Na3Ca2BiO6 (Fddd): calculated and measured properties

### Volume
| source | value | notes |
|---|---|---|
| MACE-MPA-0 (machine-learned potential) | 13.95 Å³/atom | calculated |
| r²SCAN+rVV10 | 13.17 Å³/atom | calculated |
| DFT-HSE06 | 13.44 Å³/atom | calculated |
| DFT-PBEsol | 13.37 Å³/atom | calculated |
| DFT-r2SCAN | 13.34 Å³/atom | calculated |
| measured | 13.41 Å³/atom | 294 K, diffraction |